| formula | space group | expt. | functional | remark | result |
|---|---|---|---|---|---|
| Co2NbAl | I4/mmm, #139 | Co2NbAl (Fm-3m): saturation moment per atom 0.338 μB (at 4.2 or 5 K); Co2NbAl (Fm-3m): ordered moment 0.67 μB (for Co) | DFT-r2SCAN | - | maximum local magnetic moment 1.24 Bohr magnetons; saturation magnetisation μ_0M_s 0.45 T; modulus of the electron spin polarization P(EF) 100 %; min(E_non-FM) − EFM 73 meV per magnetic atom |
| Ba2CaZn2 | I4/mmm, #139 | - | DFT-r2SCAN | the magnetic order is undecided | maximum local magnetic moment 0.04 Bohr magnetons; saturation magnetisation μ_0M_s 0.01 T; modulus of the electron spin polarization P(EF) 2 % |
| LiCo15(TeO3)8F16 | P1, #1 | - | r²SCAN+U | the magnetic order is undecided | maximum local magnetic moment 3.02 Bohr magnetons; saturation magnetisation μ_0M_s 0.03 T; min(E_non-FM) − EFM -10 meV per magnetic atom |
| SrY6TcSi8O28 | P1, #1 | - | DFT-r2SCAN | the magnetic order is undecided | maximum local magnetic moment 1.74 Bohr magnetons; saturation magnetisation μ_0M_s 0.06 T; min(E_non-FM) − EFM -0.3 meV per magnetic atom |
| SrCa3Mn8O16 | Pm, #6 | - | r²SCAN+U | - | maximum local magnetic moment 3.38 Bohr magnetons; saturation magnetisation μ_0M_s 0.00 T; min(E_non-FM) − EFM -35 meV per magnetic atom |
| Li3Mg2Cr3Si4O16 | C2/m, #12 | - | r²SCAN+U | the magnetic order is undecided | maximum local magnetic moment 2.43 Bohr magnetons; saturation magnetisation μ_0M_s 0.14 T; min(E_non-FM) − EFM -68 meV per magnetic atom |
| NaBa6GdZr2Ti6O24 | Cm, #8 | - | DFT-r2SCAN | the magnetic order is undecided | maximum local magnetic moment 6.89 Bohr magnetons; saturation magnetisation μ_0M_s 0.15 T; min(E_non-FM) − EFM 0.0 meV per magnetic atom |
| Pt3Au | P-3m1, #164 | - | DFT-r2SCAN | the magnetic order is undecided | maximum local magnetic moment 0.35 Bohr magnetons; saturation magnetisation μ_0M_s 0.16 T; modulus of the electron spin polarization P(EF) 17 %; min(E_non-FM) − EFM 0.0 meV per magnetic atom |